Calculated properties

Compound  Symmetry  System  Theory  Remark  Highest Γ-point phonon frequency [1/cm]  experiment
Mo₅Ru₃  #12  -  PET-MAD-S 1.6 (machine-learned potential)  without LO-TO splitting  246  -
cubic vanadium carbide  -  under biaxial strain of +1.6% in the (001) plane, other dimensions fixed  GFN1-xTB (tight binding)  without LO-TO splitting  436  -
CdI2-type nickel dioxide  -  under biaxial strain of +1% in the (0001) plane, other dimensions fixed  PBE+D3(BJ)  without LO-TO splitting  618  -
Nb₂CAs MAX phase  -  -  MACE-MPA-0 (machine-learned potential)  without LO-TO splitting  506  -
PbCsBr₂I  #123  -0.8% (100) biaxial strain  PET-OMat-S (machine-learned potential)  without LO-TO splitting  80  -
MoP  P-6m2  +1.2% biaxial strain in the (0001) plane  GGA-PBEsol  without LO-TO splitting  406  unstrained MoP (P-6m2): highest zone-centre phonon = 409 cm⁻¹ (single crystal, Raman at room temperature)
TiHfSr₂O₆  #87  -  SevenNet-0 (machine-learned potential)  without LO-TO splitting  793  -
Nb₅TaP₆  #8  -  PET-MAD-S 1.6 (machine-learned potential)  without LO-TO splitting  384  -
AlCoAg₂  #123  P = 4 GPa  GGA-PBEsol  without LO-TO splitting  288  -
Zn₃SeTe₂  #164  -  MACE-MPA-0 (machine-learned potential)  without LO-TO splitting  135  -
rutile SnO2  P42/mnm  +2% biaxial strain in the (110) plane, other dimensions held  rigid-ion Morse (force field)  without LO-TO splitting  813  unstrained SnO2 (rutile, P42/mnm): highest zone-centre phonon = 779.5 cm⁻¹ (powder, 80 K, Raman spectroscopy)
ZnMg₂O₃  #164  -  GGA-PBE  without LO-TO splitting  600  -
HfSeTe  -  2D sheet, +3% equibiaxial in-plane strain  GGA-PBEsol  without LO-TO splitting  197  -
InCu3O2  Cmce  -  GGA-PBEsol  without LO-TO splitting  631  -
CuCo  P-6m2  -  MACE-MPA-0 (machine-learned potential)  without LO-TO splitting  245  -
CdZnS2  P-4m2  +2.25% biaxial strain in the (001) plane  GGA-PBEsol  without LO-TO splitting  295  -
ZnCd3Te4  P-43m  -  DFT-LDA  without LO-TO splitting  173  -
Cd2HgSeTe2  P3m1  -  Stillinger-Weber (force field)  without LO-TO splitting  236  -
BiLiRb₂Cl₆  #123  -  GGA-PBEsol  without LO-TO splitting  256  -
rock-salt aluminum nitride  -  +1.6% (111) biaxial strain  MEAM (force field)  without LO-TO splitting  412  AlN (F-43m): highest zone-centre phonon = 646 cm⁻¹ (film, infrared spectroscopic ellipsometry)
Cs2LiBiBr6  P4/mmm  -  SevenNet-0 (machine-learned potential)  without LO-TO splitting  173  -
CuAl2  I4/mmm  on the lattice of RuAl2  GGA-PBEsol  without LO-TO splitting  383  -
Ti₂ZrHfO₈  #8  uniaxial strain ε = -1% along [010]  r²SCAN  without LO-TO splitting  863  -
GaAlP2  R3m  -  GGA-PBEsol  without LO-TO splitting  437  -
ZrO2  P42/nmc  -3.6% biaxial strain in the (001) plane  DFT-LDA  without LO-TO splitting  723  unstrained ZrO2 (tetragonal, P42/nmc): highest zone-centre phonon = 648 cm⁻¹ (powder, Raman spectroscopy)
Ni₅Pt₃CoFe₃  #25  -  EAM (force field)  without LO-TO splitting  279  -
BiPb₂  #191  -  SevenNet-0 (machine-learned potential)  without LO-TO splitting  56  -
Cd2SeTe  R3m  +2% biaxial strain in the (0001) plane  PET-MAD-S 1.6+D3(BJ) (machine-learned potential)  without LO-TO splitting  171  -
AlRuLa₂O₆  #123  -  PET-OMat-S (machine-learned potential)  without LO-TO splitting  767  -
In₂O₃ (indium oxide)  #164  -  GGA-PBEsol  doubtful; without LO-TO splitting  518  In2O3 (Ia-3): highest zone-centre phonon = 636 cm⁻¹ (at 10 K, by Raman spectroscopy, on a single crystal)
WHfS4  Cmmm  -  PET-OMAD-S (machine-learned potential)  without LO-TO splitting  449  -
RbAu (rubidium auride)  #221  -  CHGNet 0.3.0 (machine-learned potential)  without LO-TO splitting  51  -